ZrTi2Ni9 intermetallic (R-3m, rhombohedral); r2SCAN meta-GGA; mean atomic volume: 11.9 Å³ per atom
Mn2SiB2 (Cmmm, orthorhombic); r2SCAN meta-GGA; mean atomic volume: 9.1 Å³ per atom
Ta3W2 (I4/mmm); r2SCAN meta-GGA; mean atomic volume: 17.1 Å³ per atom
Li2Co5GeB2 (P4/mbm, tetragonal); r2SCAN meta-GGA; mean atomic volume: 10.2 Å³ per atom
MoP3O9 (Cc, monoclinic); r2SCAN+U; mean atomic volume: 13.1 Å³ per atom [lab value: volume = 12.89 Å³/atom (diffraction)]
NdAu3In3 intermetallic (Pmmn, orthorhombic); r2SCAN meta-GGA; mean atomic volume: 22.7 Å³ per atom
chalcopyrite NaPN2 (I-42d, tetragonal); r2SCAN meta-GGA; mean atomic volume: 10.7 Å³ per atom [lab value: volume = 10.78 Å³/atom (diffraction)]
KLiZnS2 (potassium lithium zinc sulfide) (I-4m2, tetragonal); r2SCAN meta-GGA; mean atomic volume: 20.5 Å³ per atom
Mg3Al intermetallic (Pm-3m, cubic); r2SCAN meta-GGA; mean atomic volume: 20.5 Å³ per atom
tetragonal SrWO4; r2SCAN meta-GGA; mean atomic volume: 14.7 Å³ per atom
La3Mn2Sb3O14 (R-3m); HSE06 hybrid DFT; mean atomic volume: 13.3 Å³ per atom
Sr5Bi2O2 (strontium bismuth oxide) (P4/mmm, tetragonal); r2SCAN+rVV10; mean atomic volume: 28.5 Å³ per atom
NaCl-type SrO; SCAN; mean atomic volume: 17.0 Å³ per atom [lab value: volume = 17.01 Å³/atom (diffraction)]
Ba2Mg3H10 (barium magnesium hydride) (C2/m, monoclinic); r2SCAN+rVV10; mean atomic volume: 12.5 Å³ per atom
Li2ZnSnTe4 (lithium zinc tin telluride) (I-42m, tetragonal); r2SCAN+rVV10; mean atomic volume: 30.6 Å³ per atom
Ti5P3 (titanium phosphide) (P6_3/mcm, hexagonal); r2SCAN meta-GGA; mean atomic volume: 14.4 Å³ per atom
Zr2Ga intermetallic (I4/mcm, tetragonal); r2SCAN meta-GGA; mean atomic volume: 20.4 Å³ per atom [lab value: volume = 20.39 Å³/atom (diffraction)]
Sr5B4SeO14 (P4/mnc, tetragonal); r2SCAN meta-GGA; mean atomic volume: 12.2 Å³ per atom
Sr2Ti3O8 (C2/m); r2SCAN meta-GGA; mean atomic volume: 13.3 Å³ per atom
CuMn2Ti3(PO4)6 (P1); HSE06 hybrid DFT; mean atomic volume: 12.3 Å³ per atom
PbFCl-type ZrOS; r2SCAN meta-GGA; mean atomic volume: 13.8 Å³ per atom [lab value: ZrOS (P213): volume = 15.40 Å³/atom (diffraction)]
Cd2Ge2Sb3N (C2); DFT (PBEsol); mean atomic volume: 25.2 Å³ per atom
SrCa3Pt intermetallic (Cmmm, orthorhombic); r2SCAN meta-GGA; mean atomic volume: 35.3 Å³ per atom
CsPr2Ag3Te5 (cesium praseodymium silver telluride) (Cmcm, orthorhombic); r2SCAN+rVV10; mean atomic volume: 32.2 Å³ per atom [lab value: volume = 32.10 Å³/atom (293 K, diffraction)]